Calculations on NbMoS$_{2}$Se$_{2}$ (space group P3m1) (-3.6% equibiaxial strain in (0001)) with PBE+D3(BJ) yield a unit cell dimension a of 3.168 Å, a c-axis lattice parameter of 12.47 Å, a ρ of 6.293 g/cm^3, an average distance from each atom to its closest neighbor of 2.452 Å, a distance from selenium to the closest atom in its first coordination shell of 2.519 Å and a longest center-to-vertex distance in the Se coordination polyhedron of 2.567 Å. Calculations on Ni5Cd4Ga (space group P4/m) with PET-OMat-S (machine-learned potential) yield a Voigt–Reuss–Hill shear modulus of 24.60 GPa, a Young's modulus (Voigt–Reuss–Hill average) of 68.83 GPa, a single-crystal elastic constant C11 of 167.8 GPa, a single-crystal elastic constant C12 of 71.97 GPa, a single-crystal elastic constant C13 of 97.32 GPa and a single-crystal elastic constant C33 of 152.4 GPa. With PBE+U, we obtain for AgCuMnF$_{6}$ (space group P4$_{2}$nm) a mean atomic volume of 13 A^3/atom. Calculations on KBiO2 (space group R-3m) with DFT (LDA) yield a bulk modulus B$_{0}$ of 83 GPa. With DFT-PBE, we obtain for antifluorite Rb$_{2}$Se a mean atomic volume of 45 A^3/atom. In experiments on it, the volume is 42.97 Å³/atom (diffraction). Calculations on SrCaNb$_{2}$O$_{6}$ (space group Imm2) with SevenNet-l3i5 (machine-learned potential) yield a formation energy per atom of -2.7 eV per atom. With MACE-MPA-0 (machine-learned potential), we obtain for MnFe2CoNi8 (space group P4/mmm) a formation energy per atom of -0.1 eV per atom. With RPBE+D4, we obtain for Mg$_{2}$ZnO$_{3}$ (space group P-3m1) (under uniaxial strain of -3.6% in the [0001] direction) a lowest optical phonon frequency at Γ (imaginary shown as negative) of 149.3 cm-1, a mean electronic dielectric constant ε$_{∞}$ of 3.722, a n$_{∞}$ (orientational average) of 1.929 and a double refraction (n$_{e}$ − n$_{o}$) of -0.039. With DFT-PBE, we obtain for TaMnSi (space group Ima2) a largest local magnetic moment (spin contribution) of 1.470 μ_B. Calculations on a two-dimensional crystal of WMoSe$_{4}$ (uniaxial ε = +1.6% along the shortest lattice translation) with GFN1-xTB (tight binding) yield a theoretical min. direct gap of 1.552 eV. Calculations on ZrPtS$_{2}$Se$_{2}$ (space group P-3m1) ([1-100]–[11-20] shear strain: +4.5%) with r2SCAN+D3(BJ) yield a theoretical energy gap of 0.0 eV. Calculations on W$_{4}$S$_{5}$Se$_{3}$ (space group Cm) (ordered, space group Cm, 25% unlike pairs) with GFN1-xTB (tight binding) yield a mean atomic volume of 18 A^3/atom. With HSE03, we obtain for GeSi3O8 (space group P2/m) (+1% biaxial strain in the (010) plane) a theoretical min. direct gap of 5.499 eV. Calculations on ZnSnS$_{2}$ (space group Pmm2) with DFT-PBEsol (remark: without LO-TO splitting) yield a highest phonon wavenumber at q = 0 (without LO–TO splitting) of 228 cm-1. With DFT (LDA), we obtain for zinc blende ZnSe (-1.5% equibiaxial strain in (001)) a theoretical energy gap of 0.9 eV. Experiment gives unstrained ZnSe (F-43m) a band gap of 2.8 eV (bulk). Calculations on InS (space group Pnnm) (+2.4% equibiaxial strain in (100)) with DFT (LDA) yield a theoretical min. direct gap of 1.371 eV. Experimentally, unstrained InS (orthorhombic, Pnnm) has a smallest direct gap of 2.58 eV (single crystal, 10 K, optical absorption).